Computed values

## ThSi2-type BaGe₂ (space group I4₁/amd)
rVV10 results
atomic volume: 29 Å3/atom
observed: volume = 27.76 Å³/atom (diffraction)

## TeCl₄ (space group C2/c)
HSE06+D3 results
atomic volume: 29 Å3/atom
observed: volume = 30.23 Å³/atom (diffraction)

## ZrSe₃ (space group P2₁/m)
r²SCANh results
atomic volume: 25 Å3/atom
observed: volume = 23.89 Å³/atom (diffraction)

## Zn2Mo3O8 (space group P63mc)
BEEF-vdW results
atomic volume: 11 Å3/atom
observed: volume = 11.06 Å³/atom (293 K, diffraction)

## BaV₆O₁₁ (space group P6₃/mmc)
HSE06 hybrid DFT results
atomic volume: 11 Å3/atom

## RuO₂ (space group P4₂/mnm)
r2SCAN meta-GGA results
atomic volume: 10 Å3/atom
observed: volume = 10.45 Å³/atom (diffraction)

## Ag3VO4 (space group C2/c)
revPBE results
atomic volume: 17 Å3/atom
observed: volume = 14.58 Å³/atom (100 K, diffraction)

## xenotime-type ScPO₄
DFT-LDA results
atomic volume: 10 Å3/atom
observed: volume = 10.43 Å³/atom (diffraction)